Simulation summary

Within r²SCAN, Nb2Ru (Fmmm, orthorhombic) is found to have an a of 4.526 angstrom, a lattice parameter b of 4.528 angstrom, a lattice constant c of 9.686 angstrom, a volumetric mass density of 9.598 g/cm³, an average nearest-neighbor distance ⟨dNN⟩ of 2.761 angstrom and a mean separation ⟨d⟩ between ruthenium and its 8 closest neighbors of 2.761 angstrom.

Within r²SCAN, Sc2RuGa (P4/mmm, tetragonal) (under 1.5 GPa) is found to have an a of 3.282 angstrom, a lattice constant c of 6.424 angstrom, a volumetric mass density of 6.256 g/cm³, an average nearest-neighbor distance ⟨dNN⟩ of 2.793 angstrom and an average distance from the Ga site to its 14 nearest neighbors of 3.045 angstrom.

Pt5Pd (P4/mmm) was studied in r²SCAN, where its a equals 2.779 angstrom, its lattice constant c equals 11.81 angstrom, its volumetric mass density equals 19.70 g/cm³ and its average nearest-neighbor distance ⟨dNN⟩ equals 2.776 angstrom.

chalcopyrite MgSiP2 was studied in r²SCAN, where its a equals 5.722 angstrom, its lattice constant c equals 10.19 angstrom, its volumetric mass density equals 2.276 g/cm³, its average nearest-neighbor distance ⟨dNN⟩ equals 2.326 angstrom and its mean separation ⟨d⟩ between magnesium and its 4 closest neighbors equals 2.545 angstrom. Experiment gives it a = 5.718 Å (chalcopyrite, 298 K) and a density of 2.29 g/cm³ (chalcopyrite, from lattice constants).

Within r²SCAN, LiLuS2 (I4_1/amd, tetragonal) is found to have an a of 5.318 angstrom, a lattice constant c of 10.99 angstrom, a volumetric mass density of 5.256 g/cm³, an average nearest-neighbor distance ⟨dNN⟩ of 2.661 angstrom and a mean separation ⟨d⟩ between lutetium and its 6 closest neighbors of 2.661 angstrom.

Within r²SCAN, TiVPd2Si4 (P4/mmm) is found to have an a of 4.072 angstrom, a lattice constant c of 6.568 angstrom, a volumetric mass density of 6.466 g/cm³ and an average nearest-neighbor distance ⟨dNN⟩ of 2.587 angstrom.

Ge2BiSbSe5 (Cm, monoclinic) was studied in r²SCAN, where its a equals 12.86 angstrom, its lattice parameter b equals 5.750 angstrom, its lattice constant c equals 9.092 angstrom, its volumetric mass density equals 5.828 g/cm³, its average nearest-neighbor distance ⟨dNN⟩ equals 2.612 angstrom and its lattice parameter β (conventional cell) equals 132.4 deg.

Within r²SCAN, kesterite MgCu2SnSe4 is found to have an a of 5.754 angstrom, a lattice constant c of 11.60 angstrom, a volumetric mass density of 5.068 g/cm³, an average nearest-neighbor distance ⟨dNN⟩ of 2.458 angstrom, a shortest center-to-vertex distance in the Cu coordination polyhedron of 2.416 angstrom and a largest Cu–ligand distance in the first coordination shell of 2.430 angstrom. Experiment gives MgCu2SnSe4 (tetragonal, I-42m) a density of 5.197 g/cm³ (X-ray density).

Within r²SCAN, AgSn2Te3 (Immm) (+1% uniaxial strain along [010]) is found to have an a of 4.356 angstrom, a lattice parameter b of 6.218 angstrom, a lattice constant c of 13.01 angstrom, a volumetric mass density of 6.863 g/cm³, an average nearest-neighbor distance ⟨dNN⟩ of 3.059 angstrom and a shortest center-to-vertex distance in the Ag coordination polyhedron of 3.017 angstrom.

orthorhombic SiS2 (Ibam, orthorhombic) was studied in r2SCAN+D3(BJ), where its a equals 5.487 angstrom, its lattice parameter b equals 9.576 angstrom, its lattice constant c equals 5.512 angstrom, its volumetric mass density equals 2.115 g/cm³ and its average nearest-neighbor distance ⟨dNN⟩ equals 2.129 angstrom. Measurements on it find a = 5.564 Å (structure determination, on the paper's own axes) and a density of 2.04 g/cm³ (orthorhombic).

Mn2FeNi (Pmm2, orthorhombic) was studied in r²SCAN, where its a equals 2.452 angstrom, its lattice parameter b equals 3.892 angstrom, its lattice constant c equals 4.283 angstrom, its volumetric mass density equals 9.116 g/cm³, its average nearest-neighbor distance ⟨dNN⟩ equals 2.400 angstrom and its shortest center-to-vertex distance in the Ni coordination polyhedron equals 2.405 angstrom.

ordered In0.5Ga0.25Al0.25P0.75Sb0.25 (Cm, monoclinic) ((001) in-plane biaxial strain of +2%) was studied in HSE06, where its a equals 8.456 angstrom, its lattice parameter b equals 8.382 angstrom, its lattice constant c equals 5.754 angstrom, its volumetric mass density equals 4.406 g/cm³, its average nearest-neighbor distance ⟨dNN⟩ equals 2.492 angstrom and its shortest center-to-vertex distance in the Al coordination polyhedron equals 2.427 angstrom.

Within r²SCAN, LuCd (R-3m, rhombohedral) is found to have an a of 5.163 angstrom, a lattice constant c of 6.316 angstrom, a volumetric mass density of 9.819 g/cm³, an average nearest-neighbor distance ⟨dNN⟩ of 3.158 angstrom and a mean separation ⟨d⟩ between lutetium and its 8 closest neighbors of 3.160 angstrom.

Within r²SCAN, Cs2AuCl (Cmcm, orthorhombic) is found to have an a of 5.009 angstrom, a lattice parameter b of 27.16 angstrom, a lattice constant c of 4.956 angstrom, a volumetric mass density of 4.909 g/cm³ and an average nearest-neighbor distance ⟨dNN⟩ of 3.332 angstrom.

Within r²SCAN, CaAl2Te4 (P4/nbm, tetragonal) ((001) in-plane biaxial strain of -0.5%) is found to have an a of 8.119 angstrom, a lattice constant c of 6.745 angstrom, a volumetric mass density of 4.515 g/cm³, an average nearest-neighbor distance ⟨dNN⟩ of 2.739 angstrom, a shortest center-to-vertex distance in the Al coordination polyhedron of 2.620 angstrom and a largest Al–ligand distance in the first coordination shell of 2.647 angstrom.

Within r²SCAN, Ti4Ta4CrMo (P-1, triclinic) ((001) in-plane biaxial strain of -1.2%) is found to have an a of 5.301 angstrom, a lattice parameter b of 5.305 angstrom, a lattice constant c of 6.372 angstrom, a volumetric mass density of 10.74 g/cm³, an average nearest-neighbor distance ⟨dNN⟩ of 2.641 angstrom and a shortest center-to-vertex distance in the Ti coordination polyhedron of 2.625 angstrom.